DFT results

Ca5V3O13 in P63/m by HSE06 → theoretical band gap 3.43 eV
HfGeTe4 in Cmc21 by HSE06 → theoretical band gap 0.78 eV [observed: band gap = 0.6 eV (UV-vis-NIR absorption)]
ScGa35N36 in P3m1 by r²SCANh → theoretical band gap 3.19 eV
CsDyW2O8 in Pccm by HSE06 (remark: 4f levels left out) → theoretical band gap 5.74 eV
NdNbO4 in C2/c by DD-r²SCANH (remark: 4f levels left out) → theoretical band gap 6.19 eV
Hf5N4 in I4/m, spin-paired calculation by r²SCAN → theoretical band gap 0.00 eV
Co2VSi in I4/mmm, spin-paired calculation by r²SCAN → theoretical band gap 0.00 eV
α-Ga2O3 in R-3c, start: r²SCAN by GW (G0W0 from r²SCAN) → theoretical band gap 4.87 eV [observed: band gap = 5.1 eV (α, corundum)]
SrZnB2O5 in C2 by HSE06 → theoretical band gap 5.54 eV
LaGaOSe2 in Pca21 by HSE06 → theoretical band gap 2.50 eV
Ag2In2TeSe3 in C2 by HSE06+D3 → theoretical band gap 1.01 eV
InGa3O6 in Cm by HSE06 → theoretical band gap 3.35 eV [observed: In0.5Ga1.5O3 (alloy, monoclinic beta-Ga2O3 type (dominant), C2/m): band gap = 4.55 eV (film)]
NaBiO2 in C2/c by HSE06 → theoretical band gap 2.19 eV
Ti3Sn2O10 in Cmm2 by an optimally tuned hybrid with spin-orbit coupling → theoretical band gap 3.69 eV
PbMg7Cd16Se16S8 in Pm by HSEsol → theoretical band gap 1.74 eV
Ca3SnSe4 in P4/mmm by HSE06 → theoretical band gap 0.65 eV
α-B2O3 by HSE06 → theoretical band gap 8.52 eV [observed: band gap = 9.0 eV (α, hexagonal)]
Be35MnSe36 in Cm by r²SCAN → theoretical band gap 2.75 eV
Ba3Lu4O9 in R3 by HSE06 → theoretical band gap 4.99 eV [observed: band gap = 5.64 eV (powder, diffuse reflectance)]
LiYI4 in P2/c by HSE06 → theoretical band gap 3.95 eV
La3SbS6 in Cmc21 by DD-RSH-CAM with spin-orbit coupling → theoretical band gap 2.17 eV
Zn16Ta7NbN24 in Pm by r²SCANh → theoretical band gap 3.36 eV
Ta2MoIr in P42/mmc by r²SCAN → theoretical band gap 0.00 eV
Tl2CdGeSe4 in I-42m by HSE06 → theoretical band gap 1.12 eV [observed: band gap = 1.71 eV (tetragonal)]